First-principles data

Ge5Si6 [C2/c], 6 GPa by PBEsol → a 8.762 angstrom, b 7.334 angstrom, lattice parameter c 11.33 angstrom, crystal density 4.865 g/cm³, nearest-neighbor distance averaged over all atoms 2.445 angstrom
ZnTe (zinc telluride) [P6_222] by PBE+D3 (remark: doubtful: the result may have an error that comes from the set-up or the analysis; without LO-TO splitting) → highest Γ-point phonon frequency 226 cm^-1; vs lab value: ZnTe (zinc blende, F-43m): highest zone-centre phonon 177 cm⁻¹ (single crystal, 300 K, off-resonance Raman)
ScIn2GaO6 [R3] by PBE → volume per atom 12.1 A^3/atom
γ-P3N5 [Imm2] by LDA → calculated VBM–CBM gap 2.45 eV; vs lab value: P3N5 (amorphous): optical gap 5.1 eV (film, approximate value)
Ge2Si4C [Cm], -1% (010) biaxial strain by LDA → volume per atom 16.8 A^3/atom
Bi2Sb2S3Te3 [Cm], -1% (010) biaxial strain by MACE-MPA-0+D3(BJ) (machine-learned potential) → volume per atom 28.5 A^3/atom
MgCdHgSe3 [P3m1], +1.6% biaxial strain in the (11-20) plane by mBJ → calculated smallest valence-to-conduction band gap at the same k-point 1.155 eV
ordered GeTe0.75Se0.25 [R3m] by PBEsol → elastic stiffness constant C44 41.80 GPa, Hill-averaged Poisson ratio 0.213, vL (polycrystal) 3.691 km s⁻¹, transverse acoustic velocity vT in polycrystalline form 2.229 km s⁻¹, Debye temperature from elastic constants 249.5 K